DFT results

the study of a defect (r2SCAN+rVV10, along one configuration coordinate) gives Mn on Si's site in SiSe2 in P21/c a width of the defect's emission band at half its height, at 300 K of 0.36 eV and a defect's Huang-Rhys factor of 15.6.

HSE06 predicts that CaAg2SnSe4 in I-4 has a calculated band gap of 1.6 eV.

r2SCAN+rVV10 predicts that tetragonal CaPbTe$_{2}$ in P4/mmm, #123 has a bulk modulus of 44 GPa.

r²SCAN gives tetragonal YIr$_{4}$B$_{4}$ in P4$_{2}$/nmc, #137 a density of 13.93 g/cm³, an energy above competing phases of 71 meV/atom, a cohesive energy of 6.93 eV/atom and a states at Fermi level of 0.37 per eV per atom.

HSE06 predicts that tetragonal TlPO$_{3}$ in P-42$_{1}$c, #114 has a complexity factor of the electrons in HSE06 of 2, an electron mass in HSE06, in the lightest direction of 0.64 mₑ, an electron mass in HSE06, in the heaviest direction of 1.08 mₑ, a least vertical distance from the electrons' band to the next, near its edge, in HSE06 of 0.12 eV, an assured complexity factor of the electrons in HSE06 of 2 and an assured density-of-states mass of the electrons in HSE06 of 1.39 mₑ.

PBEsol gives the (11-22) surface plane of hexagonal Sc$_{5}$Ge$_{3}$ in P6$_{3}$/mcm, #193 a surface energy of 1.5 J/m².

r²SCAN predicts that the (100) surface plane of tetragonal Pd$_{6}$SnSb in P4/mmm, #123 has a surface energy of 1.2 J/m².

r²SCAN predicts that the (10-12) surface of Hf2InN in P63/mmc has a surface energy of 1.7 J/m².

r²SCAN predicts that Rh31Sn in Pm-3m has a volume of 14 Å³ per atom.

r²SCAN gives the (110) surface of Heusler Ni2MnSn in Fm-3m a surface energy of 1.3 J/m².

r²SCAN predicts that orthorhombic Ca$_{2}$PN$_{3}$ in Cmce, #64 (remark: no self-trapped carrier was found) has a hole self-trapping energy of 0.00 eV.

r²SCAN gives Mn5Ni8Ge3 in Pm-3m an energy of formation of -0.3 eV per atom.

HSE06 gives beta-Al$_{2}$TiO$_{5}$ a calculated least direct gap of 5.01 eV.

r2SCANh gives Zn8Ti6GeOsN16 in P1 (no spin) a density of 5.65 g/cm³.

r2SCAN+rVV10 gives tetragonal Ca$_{4}$MgO$_{5}$ in I4, #79 a shear modulus of 84 GPa and a Young's modulus of 205 GPa.

HSE06 with spin-orbit coupling gives tetragonal YAgTe$_{2}$ in P-42$_{1}$m, #113 a calculated band gap of 1.4 eV.

In the lab, ZrGeO4 (I41/a) shows a bulk modulus of 238 GPa. r²SCAN predicts that cubic ZrGeO$_{4}$ in F-43m, #216 has a bulk modulus of 99 GPa.

a Pourbaix diagram (r2SCAN+rVV10, with tabulated energies of ions and oxides) gives hexagonal Ti$_{5}$Si$_{3}$ in P6$_{3}$/mcm, #193 (pH: 7) a driving force to decompose in water at pH 7 and 1.23 V of 8.32 eV per atom, a share of its atoms other than O and H that dissolve or leave as gas at pH 7 and 1.23 V of 38 % and a volume of the solids with oxygen that it turns into at pH 7 and 1.23 V, over its own of 1.3.

r²SCAN predicts that cubic Ni$_{2}$CuSb in Fm-3m, #225 has a density of 9.67 g/cm³, an energy above competing phases of 67 meV/atom, a cohesive energy of 4.00 eV/atom and a states at Fermi level of 0.47 per eV per atom.

r²SCAN predicts that the (11-26) surface of Zr4O in R-3 has a surface energy of 1.8 J/m².

r2SCAN+rVV10 predicts that the silver manganese bromide AgMnBr4 in P21/c, monoclinic has a net moment of 0.7 μB per atom.

HSE06 predicts that K2ZrTe3 in P21/c has a calculated least direct gap of 0.82 eV and a calculated band gap with spin-orbit coupling of 0.68 eV.

r²SCAN gives orthorhombic ZnAlPS in Pca2$_{1}$, #29 a net moment of 0.0 μB per atom.

r²SCAN predicts that tetragonal TiFeNi$_{6}$ in P4/mmm, #123 has a bulk modulus of 213 GPa.